| Crystal | Space group | experiment | Theory | Result |
|---|---|---|---|---|
| Li4NbS2Cl3 | P-6m2 | - | HSE06 hybrid DFT | calculated minimum vertical gap between the valence and conduction bands 1.67 eV |
| rhombohedral La2MnFeO6 | R-3 | - | DFT (PBE) | magnetic moment 0.70 μ_B/atom |
| B2 ZrCo | Pm-3m | formation enthalpy -71.6 kJ/mol (298 K, direct synthesis calorimetry) | r2SCAN meta-GGA | E_f -0.32 eV atom⁻¹ |
| rhombohedral MnV4O5 | R-3m | - | r2SCAN+U | E_f -2.07 eV atom⁻¹ |
| tetragonal SmMnCoSi2 | I-4m2 | - | DFT (PBEsol) | shear modulus μ 71 GPa; E-modulus 183 GPa |
| orthorhombic Cs3N2Br9 | Imm2 | - | r2SCAN meta-GGA | magnetic moment 0.00 μ_B/atom |
| orthorhombic CuIrNb2O8 | Imm2 | - | r2SCAN meta-GGA | maximum on-site magnetic moment 0.75 Bohr magnetons; μ0M 0.17 T; magnitude of the spin polarisation of the Fermi-level density of states 71 %; magnetic energy difference ΔE = E_other − EFM (lowest-energy other order) 5 meV per magnetic atom |
| Mn4Co8InGe3 | Pm-3m | - | r2SCAN meta-GGA | mean atomic volume 11.9 Å³ per atom |